{"compound": "Cu3Au-type SnPd3", "method": "r²SCAN", "remark": "without LO-TO splitting", "highest zone-center phonon [cm-1]": 198}
{"compound": "ScIn3O6", "space_group": "R32", "method": "SevenNet-0 (machine-learned potential)", "bulk modulus [GPa]": 156}
{"compound": "BiSb3S3Te3", "system": "sheet, strained +6% along both in-plane axes", "method": "HSE06", "calculated band gap [eV]": 0.80}
{"compound": "B4N3As", "space_group": "Imm2", "method": "MACE-MPA-0 (machine-learned potential)", "remark": "doubtful: it includes the strain energy of another functional's geometry", "formation energy [eV/atom]": -0.32}
{"compound": "Hf3S4Se2", "space_group": "P3m1", "method": "GW (G₀W₀@PBE)", "calculated smallest direct gap [eV]": 2.247}
{"compound": "Ba2YCu5S6", "space_group": "C2/m", "system": "+0.75% biaxial strain in the (100) plane", "method": "MACE-MPA-0 (machine-learned potential)", "energy relative to the unstrained cell [meV/atom]": 0.782, "mean in-plane stress, positive in tension [GPa]": 0.797}
{"compound": "fluorite-type CoSi2", "space_group": "Fm-3m", "method": "r²SCAN", "remark": "without LO-TO splitting", "highest zone-center phonon [cm-1]": 351}
{"compound": "YPb2TaO6", "space_group": "Pmm2", "method": "HSEsol", "calculated band gap [eV]": 3.00}
{"compound": "tetragonal STO", "method": "PBE0", "calculated band gap [eV]": 4.06, "experimental value": "band gap = 3.26 eV (perovskite, single crystal, 3 K, optical absorption)"}
{"compound": "Mg6S3Se2Te", "space_group": "P3m1", "method": "PET-MAD-S 1.6 (machine-learned potential)", "formation energy [eV/atom]": -1.48}
{"compound": "Pb4Hg4S7Se", "space_group": "Cm", "method": "LDA", "volume [Å³/atom]": 27.6}
{"compound": "purple plague (AuAl2)", "system": "P = 4 GPa", "method": "PBEsol", "density of states within about 0.2 eV of the Fermi level [states/eV per atom]": 0.296, "mean Fermi velocity [10⁵ m/s]": 10.96, "melting point [K]": 1176, "experimental value": "AuAl2 (Fm-3m) at ambient pressure: melting point = 1333 K"}
{"compound": "BaSrTi2O6", "space_group": "P4mm", "method": "SCAN", "remark": "doubtful: it includes the strain energy of another functional's geometry", "formation energy [eV/atom]": -3.49}
{"compound": "hexagonal lanthanum oxysulfide", "space_group": "P-3m1", "system": "(0001) biaxial strain, ε = +1.5%", "method": "PBE", "volume [Å³/atom]": 20.2, "experimental value": "unstrained La2O2S (P-3m1): volume = 19.70 Å³/atom (diffraction)"}
{"compound": "Co2GeSi2", "space_group": "I4/mmm", "method": "r²SCAN", "remark": "doubtful: it includes the strain energy of another functional's geometry", "formation energy [eV/atom]": 0.12}
{"compound": "TiSiC2", "space_group": "P-4m2", "method": "LDA", "calculated smallest direct gap [eV]": 0.300}
{"compound": "Y5Si3", "space_group": "P6_3/mcm", "system": "uniaxial [0001] strain of -0.5%", "method": "PET-OMAD-S (machine-learned potential)", "volume [Å³/atom]": 23.8}
{"compound": "Cu6CSe", "space_group": "P-6m2", "system": "P = 12 GPa", "method": "PBEsol", "lattice constant a [Å]": 3.898, "lattice constant c [Å]": 6.930, "density [g/cm³]": 8.600, "mean distance to the nearest neighbour [Å]": 2.128, "mean distance from the Cu site to its first shell of neighbours [Å]": 2.310}
{"compound": "SnCoLa2O6", "space_group": "Fm-3m", "system": "P = 10 GPa", "method": "PBEsol", "density of states within about 0.2 eV of the Fermi level [states/eV per atom]": 0.154, "largest spin moment on one atom [μB]": 0.001}
{"compound": "InAlAsSb", "space_group": "P3m1", "system": "-0.75% biaxial strain in the (10-10) plane", "method": "SevenNet-0 (machine-learned potential)", "lowest optical phonon at the zone centre (negative if imaginary) [cm⁻¹]": 54.58}
{"compound": "AlGa3As4", "space_group": "R3m", "system": "uniaxial [1-100] strain of +1%", "method": "PBEsol", "energy relative to the unstrained cell [meV/atom]": 0.779, "uniaxial stress, positive in tension [GPa]": 1.099}
{"compound": "Ni3Ru4", "space_group": "C2/m", "method": "PBE", "volume [Å³/atom]": 12.6}
{"compound": "GdScO3", "space_group": "Pnma", "system": "+2% biaxial strain in the (001) plane", "method": "PBE", "magnetic moment [μB/atom]": 1.40}
{"compound": "TiBi2PbO6", "space_group": "R3", "method": "PBEsol", "remark": "without LO-TO splitting", "highest zone-center phonon [cm-1]": 604}